Simulation summary

formula, symmetry, method, remark, result, observed
monoclinic Cu6Sn5, -, r2SCAN, -, frequency of the highest phonon mode 227 cm^-1; phonon band centre 125 cm^-1; ΘD from the first moment of the phonon DOS 240 K; maximum phonon gap width Δω_max 0 cm^-1; ZPVE 23.3 meV per atom; isochoric specific heat capacity (298 K) 0.272 J/g·K, -
rutile NbO2, P42/mnm, r2SCAN, "has imaginary modes; may be too low, without LO-TO splitting", frequency of the highest phonon mode 653 cm^-1, -
Ca3Mn2O7, "Cmc21, orthorhombic", r²SCAN+U, -, frequency of the highest phonon mode 794 cm^-1; phonon band centre 356 cm^-1; ΘD from the first moment of the phonon DOS 682 K; maximum phonon gap width Δω_max 31 cm^-1; ZPVE 66.2 meV per atom; isochoric specific heat capacity (298 K) 0.675 J/g·K, -
Ag2In2SiS6, "Cc, monoclinic", r2SCAN, -, frequency of the highest phonon mode 566 cm^-1; frequency of the highest longitudinal optical (LO) mode at the Γ point 562 cm^-1; phonon band centre 205 cm^-1; ΘD from the first moment of the phonon DOS 394 K; maximum phonon gap width Δω_max 95 cm^-1; ZPVE 38.2 meV per atom, -
Ba3Sr4O7, Immm, r2SCAN, -, frequency of the highest phonon mode 451 cm^-1; frequency of the highest longitudinal optical (LO) mode at the Γ point 451 cm^-1; phonon band centre 190 cm^-1; ΘD from the first moment of the phonon DOS 365 K; maximum phonon gap width Δω_max 0 cm^-1; ZPVE 35.4 meV per atom, -
Ca2CoTiO6, "P21/c, monoclinic", r²SCAN+U, -, frequency of the highest phonon mode 784 cm^-1; phonon band centre 353 cm^-1; ΘD from the first moment of the phonon DOS 677 K; maximum phonon gap width Δω_max 108 cm^-1; ZPVE 65.6 meV per atom; isochoric specific heat capacity (298 K) 0.684 J/g·K, -
Ag2HgI4, I-4, r²SCAN+rVV10, -, frequency of the highest phonon mode 134 cm^-1; frequency of the highest longitudinal optical (LO) mode at the Γ point 134 cm^-1; phonon band centre 75 cm^-1; ΘD from the first moment of the phonon DOS 144 K; maximum phonon gap width Δω_max 29 cm^-1; ZPVE 13.9 meV per atom, "Debye temperature 82 K (from elastic constants, longitudinal and transverse sound velocities)"
CaIrAsO6, "P-31c, trigonal", r2SCAN, "has imaginary modes; may be too low, without LO-TO splitting", frequency of the highest phonon mode 723 cm^-1, -